C10H9BrClNO2 (P21): theory against experiment

Volume. Calculations give 10.8 Å³/atom with HSE06+D3, 10.47 Å³/atom with rVV10, 10.46 Å³/atom with r2SCAN+D3(BJ), 10.06 Å³/atom with PET-OMAD-S+D3(BJ) (machine-learned potential), 10.34 Å³/atom with r2SCAN+rVV10+SOC and 10.34 Å³/atom with r2SCAN+rVV10. In the lab it is 10.69 Å³/atom (110 K, diffraction).